B2 TaRu in Pm-3m | DFT (PBE) | mean atomic volume: 15.9 Å³/atom; vs measured: volume = 16.19 Å³/atom (diffraction)
Ta3W2Ru5 in P2/m, at 4 GPa | DFT (PBE) | mean atomic volume: 15.4 Å³/atom
Ge3Br2I4 in P-3m1, +1% biaxial strain in the (0001) plane | DFT-LDA | mean atomic volume: 31.6 Å³/atom
HfZr2N3 in P-3m1 | PET-OMAD-S (machine-learned potential) | mean atomic volume: 11.6 Å³/atom
Pb5Sn5S6Te4 in Cm, -2.4% biaxial strain in the (100) plane | DFT (PBE) | mean atomic volume: 29.3 Å³/atom
RbCuAlN2 in P-4m2, +0.5% biaxial strain in the (001) plane | MACE-MPA-0 (machine-learned potential) | mean atomic volume: 17.1 Å³/atom
ZnSnO2 in P4/nmm, at 16 GPa | rev-vdW-DF2 | mean atomic volume: 13.0 Å³/atom
scandium(III) selenide (Sc2Se3) in Pnma, -2% biaxial strain in the (100) plane | DFT (PBE) | mean atomic volume: 20.9 Å³/atom
Ru4Pt in I4/mmm | PET-OMat-S (machine-learned potential) | mean atomic volume: 14.2 Å³/atom
Cd2SSe in P-4m2 | PBE+D3(BJ) | mean atomic volume: 26.9 Å³/atom
IrPt2NiSi4 in Pm, -1.5% biaxial strain in the (100) plane | DFT (PBEsol) | mean atomic volume: 13.8 Å³/atom
Ge2SbGaSe5 in P3m1 | rev-vdW-DF2 | mean atomic volume: 23.5 Å³/atom
B1 calcium selenide | PW91 | mean atomic volume: 26.4 Å³/atom
niobium arsenide (NbAs) in Fm-3m | DFT-LDA (remark: doubtful: the pseudopotential, basis or grid may have caused an error) | mean atomic volume: 17.6 Å³/atom; vs measured: NbAs (I41md): volume = 17.39 Å³/atom (diffraction)
P-gold(I) bromide, +1.2% biaxial strain in the (001) plane | PBE+D3 | mean atomic volume: 26.4 Å³/atom; vs measured: unstrained AuBr (P42/ncm): volume = 28.02 Å³/atom (diffraction)
SrAg2Ge2 in I4/mmm | optB88-vdW | mean atomic volume: 22.6 Å³/atom; vs measured: volume = 21.49 Å³/atom (diffraction)
Ta4Co7Cu in C2/m | PET-OMat-S (machine-learned potential) | mean atomic volume: 12.8 Å³/atom
In2AlAs3 in P3m1 | r2SCAN+D3(BJ) | mean atomic volume: 26.1 Å³/atom
stishovite (SiO2) in P42/mnm | r2SCAN meta-GGA | mean atomic volume: 7.8 Å³/atom; vs measured: volume = 7.77 Å³/atom (diffraction)
Ba2ErNi3O8 in P4/mmm | PBE+U | mean atomic volume: 12.7 Å³/atom
ZrSiO4 in F-43m, at 5 GPa | PBE+SOC | mean atomic volume: 22.7 Å³/atom; vs measured: ZrSiO4 (I41/amd) at ambient pressure: volume = 10.91 Å³/atom (diffraction)
Pb2MgS2Se in P-3m1 | rev-vdW-DF2 | mean atomic volume: 25.0 Å³/atom
GST (Ge2Sb2Te5) in Cm, -3% uniaxial strain along [001] | PET-MAD-S 1.6 (machine-learned potential) | mean atomic volume: 31.2 Å³/atom
aluminum niobate (AlNbO4) in I-4m2 | DFT (PBE) | mean atomic volume: 11.8 Å³/atom
Zr3TiSe8 in Amm2 | SevenNet-l3i5 (machine-learned potential) (remark: doubtful: it relaxed to a cell whose proportions differ from the given one's by over 8%) | mean atomic volume: 27.2 Å³/atom
zincblende aluminum phosphide in F-43m | DFT (PBE) | mean atomic volume: 21.1 Å³/atom
GeSi5 in P2/m, at 1 GPa | DFT (PBEsol) | mean atomic volume: 20.2 Å³/atom
Fe2Ni3 in R-3m, +0.75% biaxial strain in the (0001) plane | DFT (PBEsol) | mean atomic volume: 10.8 Å³/atom
TiNbN2 in P2/m, -0.8% biaxial strain in the (001) plane | PET-OMat-S (machine-learned potential) | mean atomic volume: 10.3 Å³/atom
K4Sb3 in Cmcm | DFT (PBE) | mean atomic volume: 41.4 Å³/atom
In3GaN3As in P3m1, +1% biaxial strain in the (11-20) plane | DFT (PBEsol) | mean atomic volume: 17.1 Å³/atom
Co7NiSi8 in R3, +1.5% biaxial strain in the (0001) plane | PET-OMat-S (machine-learned potential) | mean atomic volume: 11.1 Å³/atom